First-principles data

TaCo₂NiSi₅ [P3m1] was studied in r²SCAN, where its near-Fermi-level density of states (DOS, window half-width ≈ 0.2 eV) equals 0.194 states/eV per atom. A (0001)-oriented surface of Zn₄Al₃ [P6₃/m] (9.2-Å-thick slab) was studied in r²SCAN, where its vacuum work function equals 3.93 eV. Within PBEsol, a neutral missing Ca atom (VCa) (8-fold site) in Ca₂PtGe₂ [C2/m] (30-atom host supercell, chemical potentials taken from the elemental phases) is found to have a defect formation energy of 3.05 eV. The (010) surface of Ga3P2As [Cc] (11.7 Å film) was studied in r²SCAN, where its electron affinity (EA) equals 4.08 eV. Within LDA, Sr₂SnSbP [Cm] (remark: doubtful: the gap is so narrow that the bands may be crossed or inverted) is found to have a theoretical bandgap energy of 0.11 eV. Within r²SCAN+rVV10, a neutral F vacancy (site 3 of 6) in NiV2F12 [P-1] (45-atom cell) is found to have a total magnetic moment per cell of 7 μ_B and a largest local magnetic moment (spin contribution) of 1.748 μ_B. Within MS2, ScPdSn [P-62m] is found to have an enthalpy of formation of -0.94 eV/atom. Within r²SCAN, V₂Pd₉Ni [P4/mmm] is found to have a lattice parameter along the a axis of 3.856 Å and a unit-cell parameter c of 11.63 Å. Within r²SCAN, the (110) surface of ScPtAgZn [F-43m] (11.3 Å film) is found to have an average nearest-neighbor distance of 2.641 Å, a slab thickness between the outermost nuclei of 10.66 Å and a shortest interatomic distance of 2.559 Å. TiN was studied in AM05, where its near-Fermi-level density of states (DOS, window half-width ≈ 0.4 eV) equals 0.406 states/eV per atom. Within PBEsol, a (110)-oriented surface of Pt₃Au [P4/mmm] (3.9-Å-thick slab) is found to have a vacuum work function of 5.78 eV. Fe₅CoPd₄ [Pmmm] was studied in PET-OMat-S (machine-learned potential), where its V/N equals 13.3 Å3/atom. Hf₃TaMn₄ [P4/mmm] was studied in r²SCAN (remark: doubtful), where its second-order elastic constant C44 equals 66.94 GPa, its Poisson's ratio (Voigt–Reuss–Hill average) equals 0.040, its longitudinal wave velocity of the polycrystalline aggregate equals 3.512 km/s, its transverse acoustic velocity vT in polycrystalline form equals 2.431 km/s and its θD from elastic constants equals 316.3 K. Within PBEsol, CoAsS [Pmn2₁] is found to have a V/N of 14.3 Å3/atom. In the lab, CoAsS (Pca21) shows a volume of 14.49 Å³/atom (diffraction). Within HSE12s, the (10-10) surface of NaN3 [R-3m] (8.4 Å film) is found to have a theoretical minimum vertical band gap of 2.925 eV. Within PET-MAD-S 1.6 (machine-learned potential), the neutral C interstitial (Cᵢ) in SrHgSn [Cmc2₁] (24-atom host supercell, chemical potentials taken from the elemental phases) (remark: doubtful: the cells may differ in a second way, such as a distortion that only some of them made, so their differences needn't come from the stated change) is found to have a defect formation energy of 3.37 eV.